Cd$_2$Si$_2$P$_3$As [C2]; HSE; computed band gap E$_g$ 1.92 eV
Cs$_2$Ge$_2$BrCl$_5$ [Cm]; PET-MAD-S 1.6 (machine-learned potential); atomic volume 31.7 Å3/atom
BiKS$_2$ [R3m], at 3 GPa; HSE; computed band gap E$_g$ 2.08 eV [measured: BiKS2 (R-3m) at ambient pressure: band gap 1.55 eV (powder, diffuse reflectance)]
NiLiBr$_4$ [I$\bar{4}$]; r2SCAN+rVV10 (remark: not the ground state; doubtful: it relaxed to a cell whose proportions differ from the given one's by over 8%); atomic volume 28.5 Å3/atom